Relaxed structures from a DFT study of interstitial Ru in BeO (P63mc)

They can include metastable forms and reference structures, such as a clean host or a free molecule. Learned potentials proposed many of the starting structures, and made any amorphous part.

A periodic cell (Be52O52Ru, charge +2), relaxed in r2SCAN with forces of up to 0.39 eV/Å left:
105
Lattice="6.7271 6.991 0 -2.6908 9.3213 0 4.0363 2.3303 8.741" pbc="T T T"
Be 1.357 3.896 0.025
Be 0 6.199 0.023
Be 2.678 6.224 0.024
Be 1.357 8.552 0.029
Be 3.998 8.578 0.041
Be 0.042 10.895 0.05
Be 2.693 10.876 0.032
Be 5.368 10.884 0.024
Be 1.345 13.195 0.03
Be 4.032 13.154 0.048
Ru 6.726 6.989 0.61
O 1.346 3.878 1.667
O 4.037 3.889 1.679
O -0.002 6.22 1.654
O 2.699 6.214 1.66
O 1.339 8.548 1.667
O 4.044 8.546 1.676
O -0.005 10.873 1.699
O 2.688 10.876 1.688
O 5.386 10.87 1.66
O 4.031 13.208 1.688
O 5.401 6.224 1.928
O 6.732 8.52 1.913
O -1.366 8.558 1.929
Be 2.689 3.118 2.203
Be 1.343 5.444 2.187
Be 4.03 5.443 2.207
Be 0.003 7.758 2.204
Be 2.686 7.763 2.193
Be 1.348 10.09 2.203
Be 4.045 10.102 2.198
Be 6.728 10.104 2.2
Be 2.685 12.429 2.207
Be 5.395 12.425 2.196
Be 5.321 7.806 2.373
Be -1.292 10.13 2.385
Be 4.035 14.686 2.379
O 1.343 5.442 3.832
O 2.693 7.766 3.837
O 5.388 12.428 3.842
O 2.695 3.106 3.891
O 4.022 5.432 3.886
O 0.011 7.752 3.864
O 1.347 10.101 3.895
O 4.037 10.1 3.862
O 6.726 10.118 3.858
O 2.687 12.423 3.895
O 5.353 7.786 3.956
O 8.101 7.783 3.986
O 4.038 14.726 3.961
Be 4.033 3.908 4.35
Be 2.71 10.863 4.322
Be 1.316 3.911 4.353
Be 2.671 6.22 4.362
Be 5.384 6.219 4.405
Be 1.345 8.502 4.354
Be 4.012 8.539 4.407
Be 6.708 8.576 4.405
Be 0.006 10.881 4.388
Be 5.398 10.888 4.367
Be 4.073 13.191 4.399
Be 6.732 13.201 4.38
Be 5.399 15.507 4.41
O 2.667 6.239 6.017
O 5.404 6.229 6.048
O 1.336 8.503 6.002
O 4.021 8.524 6.042
O 6.697 8.566 6.047
O 5.407 10.882 6.02
O 8.045 10.907 6
O 4.075 13.2 6.028
O 6.725 13.202 6.042
O 4.041 3.921 6.097
O 9.404 8.541 6.129
O 2.719 10.855 6.11
O 5.377 15.504 6.05
Be 2.617 3.171 6.394
Be 1.351 10.001 6.392
Be 2.765 12.467 6.397
Be 4.031 5.597 6.488
Be 7.929 7.687 6.497
Be 4.175 10.024 6.495
Be 2.676 7.766 6.581
Be 5.373 7.771 6.59
Be 6.731 10.112 6.577
Be 5.409 12.425 6.583
Be 8.057 12.453 6.569
Be 4.042 14.745 6.587
Be 6.716 14.733 6.582
Be 9.312 8.485 7.926
Be 2.797 10.808 7.948
Be 4.038 4.019 7.969
O 9.348 10.155 8.062
O 2.758 12.472 8.069
O 8.074 16.995 8.064
O 6.727 5.426 8.238
O 4.031 5.511 8.154
O 8.016 7.734 8.158
O 2.681 7.77 8.226
O 5.381 7.769 8.231
O 4.099 10.068 8.154
O 6.736 10.108 8.227
O 5.386 12.43 8.236
O 8.069 12.436 8.223
O 6.724 14.754 8.235

A periodic cell (Be52O52Ru, charge +4, net moment 2 μB), relaxed in r2SCAN with forces of up to 0.73 eV/Å left:
105
Lattice="6.7271 6.991 0 -2.6908 9.3213 0 4.0363 2.3303 8.741" pbc="T T T"
Be 1.35 3.903 0.022
Be -0.004 6.2 0.017
Be 2.667 6.231 0.016
Be 1.352 8.555 0.024
Be 3.975 8.598 0.042
Be 2.681 10.881 0.025
Be 5.359 10.895 0.017
Be 4.026 13.144 0.047
Be 1.335 13.195 0.024
Be 0.05 10.904 0.07
Ru 6.687 6.985 0.686
O 1.338 3.883 1.665
O 4.029 3.9 1.683
O -0.011 6.229 1.651
O 2.697 6.222 1.657
O 1.331 8.551 1.668
O 4.038 8.561 1.674
O -0.008 10.876 1.712
O 2.68 10.885 1.688
O 5.382 10.878 1.656
O 4.027 13.214 1.686
O 5.412 6.246 1.855
O 6.736 8.506 1.893
O -1.381 8.582 1.892
Be 2.678 3.128 2.202
Be 3.966 5.423 2.216
Be 1.335 5.452 2.186
Be 0.045 7.734 2.215
Be 2.674 7.769 2.196
Be 1.355 10.092 2.205
Be 4.034 10.129 2.2
Be 6.722 10.165 2.208
Be 2.674 12.426 2.2
Be 5.398 12.421 2.201
Be 5.255 7.895 2.414
Be -1.243 10.164 2.426
Be 4.069 14.608 2.412
O 1.335 5.452 3.828
O 2.682 7.776 3.832
O 6.722 10.113 3.843
O 5.381 12.432 3.842
O 2.693 3.117 3.902
O 4.027 5.448 3.865
O -0.005 7.763 3.852
O 5.356 7.788 3.945
O 1.341 10.106 3.906
O 4.034 10.102 3.862
O 2.683 12.43 3.906
O 4.032 14.738 3.945
O 8.09 7.787 3.987
Be 1.306 3.927 4.349
Be 4.031 3.921 4.303
Be 2.71 10.862 4.291
Be 2.656 6.235 4.362
Be 5.378 6.225 4.417
Be 1.336 8.504 4.355
Be 3.992 8.546 4.412
Be 6.703 8.589 4.424
Be 0.002 10.889 4.372
Be 5.393 10.892 4.368
Be 4.075 13.187 4.406
Be 6.723 13.203 4.388
Be 5.397 15.509 4.428
O 2.658 6.249 6.01
O 5.399 6.238 6.04
O 1.322 8.52 6.011
O 4.017 8.522 6.035
O 6.686 8.576 6.046
O 5.409 10.888 6.015
O 8.045 10.909 6.005
O 4.051 13.197 6.041
O 6.714 13.209 6.044
O 4.035 3.926 6.122
O 9.392 8.546 6.124
O 2.711 10.858 6.123
O 5.364 15.5 6.051
Be 2.609 3.169 6.324
Be 1.336 10.013 6.325
Be 2.745 12.46 6.313
Be 4.021 5.658 6.488
Be 7.884 7.67 6.492
Be 4.213 10.006 6.485
Be 2.662 7.775 6.577
Be 5.369 7.777 6.593
Be 6.729 10.124 6.581
Be 5.404 12.428 6.585
Be 8.047 12.463 6.567
Be 4.029 14.743 6.593
Be 6.707 14.732 6.585
Be 4.013 4.056 7.823
Be 9.277 8.477 7.822
Be 2.817 10.776 7.823
O 4.023 5.519 8.144
O 8.008 7.737 8.149
O 4.098 10.069 8.143
O 9.405 10.118 8.112
O 8.067 17.087 8.119
O 6.709 5.415 8.241
O 2.667 7.788 8.223
O 5.376 7.773 8.229
O 6.741 10.116 8.227
O 2.648 12.409 8.161
O 5.362 12.431 8.239
O 8.065 12.437 8.223
O 6.72 14.768 8.238

A periodic cell (Be52O52Ru), relaxed in r2SCAN with forces of up to 0.30 eV/Å left:
105
Lattice="6.7271 6.991 0 -2.6908 9.3213 0 4.0363 2.3303 8.741" pbc="T T T"
Be 1.339 3.895 0.002
Be 2.635 6.213 0.008
Be 1.404 8.541 0.019
Be 4.029 8.589 0.002
Be 0.038 10.928 0.007
Be 2.69 10.88 0.012
Be 5.385 10.874 0.006
Be 4.019 13.165 0.014
Ru 4.039 15.771 1.332
O 4.768 6.487 1.446
O -0.729 8.834 1.476
O 1.331 3.898 1.66
O 4.044 3.943 1.651
O -0.049 6.233 1.652
O 2.52 6.208 1.659
O 1.499 8.554 1.661
O 6.767 8.568 1.694
O 4.006 8.689 1.657
O 2.688 10.894 1.662
O 5.411 10.862 1.663
O 0.105 11.027 1.661
O 4.025 13.029 1.709
Be 2.708 3.184 2.197
Be 1.27 5.441 2.197
Be 3.886 5.47 2.169
Be 0.146 7.785 2.174
Be 2.729 7.77 2.185
Be 5.198 7.839 2.222
Be 1.389 10.105 2.18
Be 6.74 10.104 2.212
Be -1.122 10.195 2.228
Be 4.03 10.16 2.205
Be 2.636 12.39 2.207
Be 5.408 12.372 2.206
Be 4.035 14.317 2.564
O 2.691 3.126 3.849
O 1.325 5.437 3.849
O 4.024 5.442 3.826
O 0.011 7.759 3.826
O 2.703 7.761 3.842
O 5.364 7.756 3.838
O 8.105 7.762 3.844
O 1.349 10.093 3.843
O 6.73 10.093 3.845
O 4.036 10.107 3.861
O 2.677 12.413 3.868
O 5.387 12.408 3.864
O 4.034 14.65 4.037
Be 6.728 8.535 4.35
Be 1.338 3.891 4.378
Be 4.031 3.897 4.376
Be 2.679 6.216 4.376
Be 5.36 6.204 4.392
Be 1.353 8.539 4.373
Be 4.025 8.543 4.388
Be 0.02 10.886 4.39
Be 2.68 10.859 4.395
Be 5.393 10.859 4.39
Be 6.725 13.204 4.39
Be 5.406 15.521 4.384
Be 4.041 13.107 4.495
O 4.042 3.901 6.007
O 2.687 6.213 6.023
O 5.373 6.215 6.034
O 1.342 8.533 6.015
O 4.028 8.536 6.016
O 6.712 8.541 5.992
O 9.416 8.553 6.026
O 2.685 10.867 6.042
O 5.395 10.869 6.022
O 8.063 10.886 6.008
O 6.722 13.207 6.032
O 5.392 15.528 6.018
O 4.053 13.17 6.076
Be 2.687 3.138 6.518
Be 8.046 7.755 6.514
Be 4.057 10.081 6.531
Be 2.687 12.438 6.548
Be 4.032 5.446 6.562
Be 2.682 7.765 6.563
Be 5.372 7.765 6.556
Be 1.336 10.078 6.578
Be 6.737 10.089 6.551
Be 5.398 12.411 6.588
Be 8.069 12.436 6.559
Be 4.039 14.758 6.559
Be 6.726 14.758 6.569
O 7.98 7.744 8.124
O 4.115 10.068 8.146
O 9.395 10.177 8.129
O 2.732 12.508 8.15
O 4.035 5.448 8.21
O 6.728 5.461 8.204
O 2.684 7.755 8.213
O 5.351 7.765 8.198
O 6.753 10.094 8.2
O 5.395 12.422 8.227
O 8.067 12.455 8.204
O 6.704 14.743 8.217
O 8.025 16.975 8.193
Be 9.173 8.641 8.62
Be 4.045 3.903 8.709
Be 4.018 8.541 8.734
Be 2.964 10.997 8.661
Be 5.375 15.554 8.729

A periodic cell (Be52O52Ru, charge -2), relaxed in r2SCAN with forces of up to 0.32 eV/Å left:
105
Lattice="6.7271 6.991 0 -2.6908 9.3213 0 4.0363 2.3303 8.741" pbc="T T T"
Be 2.693 6.221 0.003
Be 1.35 8.535 0.016
Be 4.05 8.571 0.001
Be -0.004 10.901 0
Be 2.685 10.894 0
Be 4.026 13.336 0.092
O 4.762 6.545 1.488
O -0.749 8.86 1.505
O 1.348 3.936 1.64
O 4.039 3.931 1.64
O -0.043 6.214 1.643
O 2.533 6.206 1.643
O 1.487 8.52 1.646
O 4.017 8.706 1.641
O 6.769 8.703 1.598
O 2.631 10.837 1.64
O 5.434 10.844 1.639
O 0.068 11.036 1.646
Ru 4.02 15.682 1.627
O 4.022 12.776 1.731
Be 1.325 10.069 2.144
Be 2.701 3.191 2.167
Be 1.288 5.461 2.177
Be 3.952 5.481 2.159
Be 0.079 7.786 2.153
Be 2.758 7.766 2.151
Be 5.296 7.87 2.211
Be 6.758 10.135 2.168
Be -1.242 10.201 2.199
Be 4.025 10.165 2.171
Be 2.603 12.328 2.181
Be 5.429 12.325 2.193
Be 4.009 14.067 2.542
O 2.689 3.145 3.826
O 4.025 5.447 3.827
O 1.332 5.45 3.844
O 0.006 7.749 3.814
O 2.715 7.766 3.819
O 1.336 10.086 3.813
O 4.041 10.119 3.834
O 6.741 10.109 3.836
O 5.365 7.807 3.871
O 8.093 7.798 3.855
O 2.662 12.406 3.855
O 5.4 12.394 3.875
O 4.039 14.584 4.077
Be 5.401 6.198 4.323
Be 1.346 8.521 4.324
Be 0.001 10.898 4.348
Be 2.682 10.859 4.349
Be 5.375 15.511 4.324
Be 1.343 3.903 4.367
Be 4.032 3.906 4.363
Be 2.693 6.227 4.361
Be 6.733 8.548 4.357
Be 4.029 8.555 4.376
Be 5.399 10.854 4.383
Be 6.725 13.21 4.385
Be 4.041 13.086 4.521
O 1.343 8.505 5.94
O 4.045 3.907 5.989
O 2.688 6.223 6.009
O 5.382 6.23 6.018
O 4.024 8.55 6.011
O 6.724 8.556 6.005
O 9.411 8.577 5.959
O 2.705 10.879 5.962
O 5.396 10.864 6.022
O 8.064 10.898 6
O 6.72 13.209 6.032
O 5.396 15.543 6.009
O 4.05 13.153 6.092
Be 1.342 10.075 6.427
Be 2.694 3.134 6.521
Be 4.044 5.46 6.545
Be 5.378 7.775 6.546
Be 8.077 7.772 6.527
Be 4.035 10.094 6.546
Be 4.044 14.768 6.542
Be 2.674 7.783 6.563
Be 6.74 10.095 6.561
Be 2.678 12.423 6.557
Be 5.394 12.409 6.595
Be 8.074 12.446 6.556
Be 6.732 14.779 6.565
O 8.072 17.016 7.933
O 8.046 7.765 8.137
O 9.406 10.179 8.114
O 2.701 12.494 8.137
O 4.04 5.48 8.168
O 6.727 5.466 8.19
O 2.689 7.781 8.201
O 5.372 7.785 8.183
O 4.063 10.086 8.151
O 6.746 10.106 8.195
O 5.385 12.424 8.216
O 8.069 12.464 8.191
O 6.714 14.77 8.21
Be 4.04 3.885 8.72
Be 5.378 6.24 8.718
Be 4.014 8.562 8.721
Be 9.429 8.587 8.684
Be 2.672 10.908 8.697
Be 9.426 13.228 8.728
Be 5.392 15.572 8.717

A periodic cell (Be52O52Ru, charge +1, net moment 1 μB), relaxed in r2SCAN with forces of up to 0.38 eV/Å left:
105
Lattice="6.7271 6.991 0 -2.6908 9.3213 0 4.0363 2.3303 8.741" pbc="T T T"
Be 1.354 3.89 0.019
Be 0.002 6.198 0.028
Be 2.675 6.229 0.016
Be 1.349 8.552 0.035
Be 3.983 8.587 0.006
Be 0.02 10.891 0.032
Be 2.679 10.885 0.025
Be 5.359 10.89 0.021
Be 1.346 13.208 0.021
Be 4.028 13.175 0.032
Ru 6.752 6.958 0.624
O 1.346 3.873 1.66
O 4.037 3.885 1.671
O 0.014 6.208 1.66
O 2.706 6.21 1.654
O 1.362 8.536 1.674
O 4.057 8.541 1.66
O -0.002 10.861 1.685
O 2.692 10.875 1.679
O 5.388 10.87 1.657
O 4.042 13.212 1.678
O 6.745 8.522 1.944
O 5.399 6.203 1.96
O -1.274 8.507 2.069
Be 2.688 3.102 2.19
Be 1.354 5.435 2.182
Be 4.043 5.438 2.214
Be 2.709 7.76 2.189
Be 1.35 10.085 2.199
Be 4.047 10.096 2.191
Be 6.729 10.089 2.205
Be 2.694 12.432 2.195
Be 5.399 12.428 2.194
Be 0.042 7.738 2.262
Be 5.338 7.79 2.365
Be -1.279 10.089 2.389
Be 4.076 14.7 2.388
O 1.35 5.442 3.823
O 2.708 7.764 3.837
O 5.391 12.427 3.842
O 2.693 3.104 3.865
O 4.015 5.428 3.887
O 0.058 7.724 3.92
O 1.35 10.093 3.879
O 4.037 10.096 3.854
O 6.718 10.122 3.856
O 2.693 12.422 3.87
O 5.359 7.784 3.963
O 8.102 7.788 4.001
O 4.036 14.721 3.983
Be 1.313 3.911 4.331
Be 4.036 3.9 4.339
Be 2.707 10.865 4.332
Be 2.677 6.217 4.366
Be 5.381 6.211 4.403
Be 1.365 8.503 4.373
Be 4.022 8.538 4.405
Be 6.715 8.574 4.401
Be 0.01 10.881 4.388
Be 5.392 10.886 4.365
Be 4.067 13.19 4.399
Be 6.74 13.189 4.398
Be 5.414 15.503 4.392
O 4.036 3.917 6.035
O 2.669 6.232 6.021
O 1.348 8.51 6.007
O 4.022 8.53 6.043
O 6.7 8.57 6.049
O 5.387 10.883 6.017
O 8.014 10.923 5.951
O 4.068 13.2 6.023
O 5.393 6.227 6.053
O 9.406 8.552 6.087
O 2.711 10.862 6.066
O 6.717 13.2 6.05
O 5.384 15.514 6.053
Be 2.601 3.192 6.362
Be 1.342 10.019 6.413
Be 2.739 12.474 6.412
Be 4.03 5.549 6.492
Be 7.967 7.712 6.489
Be 4.138 10.042 6.495
Be 2.68 7.764 6.58
Be 5.376 7.771 6.583
Be 6.718 10.12 6.563
Be 5.394 12.426 6.582
Be 8.05 12.451 6.564
Be 6.72 14.741 6.575
Be 4.043 14.751 6.575
O 9.24 10.231 7.947
Be 9.296 8.575 8.016
Be 2.791 10.811 8.043
O 2.756 12.486 8.043
O 8.067 16.983 8.038
Be 3.959 3.991 8.099
O 6.729 5.435 8.231
O 4.021 5.503 8.159
O 2.684 7.772 8.227
O 5.378 7.767 8.227
O 8.017 7.755 8.155
O 4.095 10.065 8.158
O 6.707 10.115 8.217
O 5.377 12.428 8.234
O 8.05 12.46 8.22
O 6.719 14.759 8.232

A periodic cell (Be52O52Ru, charge +3, net moment 1 μB), relaxed in r2SCAN with forces of up to 0.54 eV/Å left:
105
Lattice="6.7271 6.991 0 -2.6908 9.3213 0 4.0363 2.3303 8.741" pbc="T T T"
Be 1.36 3.897 0.027
Be 0.001 6.197 0.023
Be 2.674 6.225 0.023
Be 1.361 8.552 0.029
Be 3.991 8.582 0.044
Be 2.692 10.874 0.029
Be 5.366 10.887 0.024
Be 4.031 13.149 0.049
Be 1.344 13.19 0.028
Be 0.052 10.896 0.055
Ru 6.73 6.99 0.654
O 1.343 3.878 1.668
O 4.035 3.891 1.681
O -0.003 6.224 1.656
O 2.7 6.214 1.659
O 1.338 8.545 1.67
O 4.046 8.546 1.677
O -0.004 10.87 1.702
O 2.69 10.876 1.688
O 5.389 10.873 1.661
O 4.03 13.211 1.687
O 5.408 6.232 1.905
O 6.734 8.507 1.908
O -1.376 8.566 1.911
Be 2.686 3.121 2.203
Be 1.343 5.444 2.19
Be 4.005 5.432 2.212
Be 0.024 7.745 2.213
Be 2.683 7.762 2.197
Be 1.357 10.088 2.205
Be 4.045 10.109 2.202
Be 6.727 10.129 2.208
Be 2.682 12.423 2.203
Be 5.398 12.423 2.201
Be 5.283 7.829 2.399
Be -1.255 10.149 2.413
Be 4.037 14.646 2.399
O 1.342 5.444 3.833
O 2.689 7.769 3.837
O 5.387 12.427 3.844
O 2.698 3.109 3.896
O 4.026 5.437 3.878
O 0.007 7.754 3.86
O 1.348 10.1 3.899
O 4.038 10.098 3.864
O 6.728 10.113 3.853
O 2.689 12.424 3.898
O 5.356 7.784 3.958
O 8.098 7.782 3.989
O 4.037 14.728 3.959
Be 4.037 3.911 4.323
Be 2.713 10.861 4.312
Be 1.316 3.916 4.352
Be 2.667 6.225 4.365
Be 5.383 6.218 4.417
Be 1.343 8.502 4.358
Be 4.005 8.54 4.411
Be 6.706 8.579 4.416
Be 0.01 10.883 4.38
Be 5.398 10.886 4.369
Be 4.076 13.186 4.403
Be 6.73 13.199 4.387
Be 5.4 15.502 4.42
O 2.666 6.241 6.017
O 5.403 6.231 6.05
O 1.334 8.514 6.01
O 4.023 8.521 6.042
O 6.696 8.568 6.048
O 5.412 10.882 6.019
O 8.052 10.902 6.005
O 4.067 13.196 6.035
O 6.725 13.202 6.045
O 4.041 3.923 6.108
O 9.4 8.54 6.125
O 2.72 10.855 6.11
O 5.376 15.5 6.052
Be 2.621 3.167 6.366
Be 1.349 10.009 6.366
Be 2.759 12.463 6.366
Be 4.028 5.621 6.489
Be 7.91 7.675 6.492
Be 4.195 10.014 6.489
Be 2.672 7.768 6.58
Be 5.375 7.772 6.593
Be 6.734 10.115 6.58
Be 5.411 12.424 6.583
Be 8.057 12.453 6.57
Be 4.04 14.742 6.589
Be 6.718 14.73 6.583
Be 4.038 4.036 7.894
Be 9.291 8.475 7.876
Be 2.819 10.796 7.888
O 9.391 10.122 8.089
O 2.714 12.44 8.097
O 8.073 17.055 8.093
O 6.723 5.418 8.24
O 4.031 5.512 8.154
O 8.014 7.732 8.155
O 2.676 7.779 8.228
O 5.38 7.768 8.232
O 4.103 10.066 8.152
O 6.744 10.109 8.229
O 5.38 12.427 8.238
O 8.073 12.43 8.226
O 6.728 14.759 8.238

A periodic cell (Be52O52Ru, charge +5, net moment 3 μB), relaxed in r2SCAN with forces of up to 0.73 eV/Å left:
105
Lattice="6.7271 6.991 0 -2.6908 9.3213 0 4.0363 2.3303 8.741" pbc="T T T"
Be 1.351 3.897 0.018
Be -0.008 6.203 0.005
Be 2.675 6.221 0.01
Be 1.345 8.543 0.013
Be 3.979 8.579 0.041
Be 2.688 10.869 0.023
Be 5.37 10.877 0.009
Be 1.336 13.184 0.022
Be 0.048 10.886 0.064
Be 4.033 13.142 0.056
Ru 6.7 6.991 0.732
O -0.014 6.222 1.646
O 1.338 3.874 1.664
O 4.037 3.889 1.699
O 2.693 6.214 1.652
O 1.32 8.547 1.676
O 4.028 8.547 1.67
O 0.004 10.871 1.732
O 2.677 10.872 1.728
O 5.387 10.865 1.653
O 4.019 13.186 1.711
O 5.399 6.235 1.856
O 6.72 8.504 1.856
O -1.402 8.571 1.865
Be 2.677 3.133 2.2
Be 1.335 5.443 2.184
Be 3.952 5.418 2.215
Be 0.059 7.706 2.217
Be 2.668 7.756 2.189
Be 1.351 10.075 2.186
Be 4.052 10.107 2.192
Be 6.725 10.184 2.217
Be 2.671 12.417 2.179
Be 5.405 12.406 2.2
Be 5.212 7.86 2.418
Be -1.217 10.179 2.436
Be 4.022 14.579 2.417
O 1.336 5.445 3.832
O -0.021 7.749 3.843
O 2.683 7.765 3.827
O 6.728 10.098 3.842
O 5.394 12.416 3.839
O 2.682 3.119 3.894
O 4.028 5.452 3.862
O 5.357 7.775 3.942
O 4.054 10.082 3.85
O 4.033 14.741 3.943
O 8.073 7.776 3.975
O 1.333 10.096 4.014
O 2.684 12.427 4.015
Be 2.749 10.833 4.22
Be 3.987 3.943 4.292
Be 1.299 3.926 4.362
Be 2.656 6.227 4.37
Be 5.375 6.22 4.435
Be 1.329 8.422 4.354
Be 3.994 8.53 4.419
Be 6.688 8.584 4.435
Be -0.048 10.919 4.369
Be 5.406 10.88 4.376
Be 4.146 13.213 4.408
Be 6.729 13.184 4.398
Be 5.395 15.501 4.442
Be 1.351 10.026 5.896
Be 2.733 12.441 5.894
O 2.655 6.245 6.012
O 5.402 6.227 6.048
O 1.319 8.501 6.01
O 4.014 8.513 6.034
O 6.684 8.568 6.048
O 5.413 10.881 6.015
O 8.052 10.899 6.019
O 4.064 13.192 6.038
O 6.717 13.201 6.049
O 4.034 3.912 6.114
O 9.4 8.54 6.121
O 2.709 10.852 6.111
O 5.366 15.491 6.054
Be 2.617 3.162 6.347
Be 4.016 5.663 6.501
Be 7.861 7.65 6.512
Be 4.221 9.994 6.497
Be 2.657 7.776 6.587
Be 5.364 7.77 6.596
Be 6.731 10.117 6.586
Be 5.403 12.418 6.594
Be 8.05 12.457 6.576
Be 4.027 14.725 6.604
Be 6.712 14.727 6.596
Be 4.125 4.029 7.771
Be 9.333 8.396 7.772
Be 2.795 10.807 7.754
O 4.035 5.499 8.14
O 8.022 7.721 8.148
O 4.084 10.075 8.136
O 6.712 5.402 8.249
O 2.667 7.782 8.228
O 5.377 7.768 8.227
O 6.746 10.103 8.228
O 9.463 10.072 8.152
O 5.37 12.424 8.249
O 8.071 12.421 8.233
O 2.657 12.393 8.262
O 6.728 14.762 8.252
O 8.078 17.126 8.257

A periodic cell (Be52O52Ru, charge +2), relaxed in r2SCAN with forces of up to 0.55 eV/Å left:
105
Lattice="6.7271 6.991 0 -2.6908 9.3213 0 4.0363 2.3303 8.741" pbc="T T T"
Be 0.023 1.536 0.038
Be 1.353 3.86 0.037
Be 0.005 6.175 0.037
Be 5.39 6.171 0.032
Be -1.355 8.531 0.032
Be -0.029 10.881 0.046
Be 1.337 13.191 0.034
Be 4.058 13.193 0.035
Be 2.692 6.144 0.05
Be 5.43 10.868 0.054
Ru 2.687 9.291 0.623
O 1.351 3.861 1.693
O 4.047 3.858 1.669
O 0.005 6.194 1.687
O 2.692 6.199 1.691
O 5.386 6.198 1.663
O -1.331 8.519 1.668
O 6.73 8.52 1.677
O 5.381 10.844 1.704
O 0.018 10.851 1.683
O 4.041 13.176 1.674
O 1.367 8.532 1.935
O 4.023 8.534 1.933
O 2.701 10.826 1.934
Be 2.706 3.087 2.208
Be 1.348 5.413 2.209
Be 4.054 5.413 2.205
Be -0.001 7.748 2.217
Be 5.392 7.734 2.216
Be -1.339 10.069 2.202
Be 6.738 10.065 2.211
Be 2.697 12.412 2.212
Be 5.383 12.411 2.208
Be 4.041 14.74 2.196
Be 2.695 7.673 2.39
Be 1.288 10.112 2.392
Be 4.1 10.106 2.4
O 4.049 5.411 3.85
O 8.08 7.743 3.845
O 4.04 14.741 3.841
O 2.698 3.083 3.871
O 1.35 5.409 3.898
O -0.01 7.737 3.896
O 5.401 7.726 3.874
O 6.736 10.075 3.899
O 2.696 12.425 3.868
O 5.394 12.404 3.897
O 2.699 7.713 3.97
O 1.325 10.091 3.973
O 4.069 10.089 3.998
Be 1.371 3.848 4.335
Be 6.734 13.202 4.345
Be 4.058 3.871 4.376
Be 2.734 6.176 4.405
Be 5.392 6.184 4.391
Be 1.352 8.522 4.416
Be 4.061 8.491 4.418
Be 6.733 8.48 4.364
Be -0.018 10.845 4.416
Be 2.679 10.883 4.416
Be 5.396 10.856 4.393
Be 4.015 13.209 4.36
Be 5.368 15.519 4.373
O 4.065 3.866 6.029
O 2.735 6.184 6.034
O 6.726 8.483 6.01
O 4.017 13.211 6.006
O 5.367 15.532 6.027
O 5.387 6.185 6.051
O 1.371 8.534 6.059
O 4.042 8.49 6.059
O 9.41 8.501 6.051
O 5.374 10.847 6.127
O 8.106 10.832 6.101
O 2.67 10.874 6.058
O 6.739 13.213 6.107
Be 6.74 9.982 6.403
Be 8.154 12.438 6.404
Be 5.315 12.464 6.403
Be 2.829 3.012 6.501
Be 3.906 9.997 6.5
Be 6.728 14.89 6.5
Be 4.07 5.41 6.589
Be 2.704 7.73 6.591
Be 5.381 7.717 6.588
Be 8.063 7.74 6.587
Be 1.347 10.077 6.596
Be 2.7 12.421 6.585
Be 4.028 14.756 6.578
Be 5.273 10.788 7.952
Be 8.195 10.78 7.977
Be 6.736 13.316 7.971
O 6.736 9.989 8.071
O 8.151 12.441 8.074
O 5.318 12.454 8.069
O 4.048 5.412 8.243
O 6.731 5.42 8.233
O 2.698 7.732 8.244
O 5.386 7.739 8.242
O 8.069 7.747 8.234
O 3.982 10.038 8.166
O 9.491 10.04 8.164
O 2.706 12.414 8.234
O 6.731 14.808 8.164
O 8.078 17.066 8.238

A periodic cell (Be52O52Ru, charge -2), relaxed in r2SCAN with forces of up to 0.40 eV/Å left:
105
Lattice="6.7271 6.991 0 -2.6908 9.3213 0 4.0363 2.3303 8.741" pbc="T T T"
Be -0.03 1.469 0.005
Be 2.724 6.249 0.035
Be 0.079 10.691 0.037
Be 1.361 13.143 0.026
Be 1.525 3.476 0.089
Be -0.132 6.353 0.129
O 1.272 5.869 0.255
O 1.392 3.786 1.649
O 1.354 8.498 1.65
O -1.357 8.552 1.641
O 4.069 8.566 1.644
O 2.691 10.856 1.634
O 5.391 10.898 1.629
O 3.987 13.185 1.646
O 4.045 3.847 1.669
O 5.416 6.2 1.651
O 6.732 8.518 1.663
O 0.028 10.795 1.679
Be 1.343 5.494 1.831
O -0.2 6.303 1.811
O 2.851 6.269 1.751
Be 4.055 10.117 2.145
Be 6.734 10.113 2.142
Be 2.719 3.058 2.214
Be 4.071 5.413 2.192
Be 5.394 7.746 2.177
Be 2.723 7.764 2.193
Be -1.33 10.069 2.182
Be 1.369 10.051 2.198
Be 2.678 12.411 2.192
Be 5.316 12.437 2.24
Be 4.048 14.74 2.171
Be -0.031 7.792 2.25
O 6.73 10.156 3.746
O 2.688 3.087 3.829
O 4.018 5.392 3.796
O 1.336 5.456 3.81
O 8.106 7.743 3.792
O 2.688 7.782 3.817
O 5.397 7.774 3.844
O 1.378 10.082 3.829
O 4.048 10.139 3.769
O 2.688 12.424 3.839
O 4.068 14.734 3.791
O 0.003 7.799 3.881
O 5.354 12.425 3.873
Be 6.835 8.608 4.221
Be 1.362 3.935 4.319
Be 5.376 6.145 4.307
Be 2.674 6.201 4.301
Be 4 8.588 4.265
Be 5.391 10.89 4.343
Be 6.741 13.205 4.344
Be 4.023 3.86 4.377
Be 1.354 8.548 4.398
Be 0.014 10.857 4.421
Be 2.694 10.881 4.369
Be 4.031 13.205 4.414
Be 5.369 15.541 4.405
O 5.319 5.793 5.79
O 3.951 8.745 5.839
O 6.964 8.821 5.762
O 3.994 3.808 6.016
O 2.68 6.231 5.97
O 1.356 8.538 6.029
O 0.101 10.89 5.979
O 2.69 10.906 6.007
O 5.414 10.868 6.004
O 8.132 10.964 5.994
O 4.056 13.13 6.048
O 6.723 13.216 6.021
O 5.331 15.504 6.022
Be 5.516 8.481 6.093
Be 2.686 3.028 6.524
Be 3.98 5.353 6.473
Be 2.772 7.775 6.534
Be 1.315 10.102 6.537
Be 6.849 10.212 6.532
Be 8.091 12.479 6.53
Be 6.705 14.789 6.546
Be 3.995 10.182 6.551
Be 2.676 12.426 6.551
Be 5.398 12.419 6.554
Be 3.973 14.761 6.609
Be 7.349 7.538 6.763
Ru 5.199 7.111 7.359
O 3.984 5.294 8.246
O 2.678 7.78 8.213
O 9.405 10.041 8.206
O 6.8 10.121 8.173
O 3.985 10.159 8.188
O 5.447 12.318 8.207
O 2.682 12.396 8.218
O 8.1 12.437 8.196
O 6.747 14.734 8.2
O 8.069 17.067 8.208
O 8.076 7.716 8.264
O 4.217 14.477 8.316
Be 9.4 8.497 8.711
Be 5.414 10.786 8.732
Be 2.656 10.876 8.737
Be 8.109 10.88 8.725
Be 6.743 13.179 8.721
Be 9.45 13.202 8.733
Be 8.052 15.517 8.729
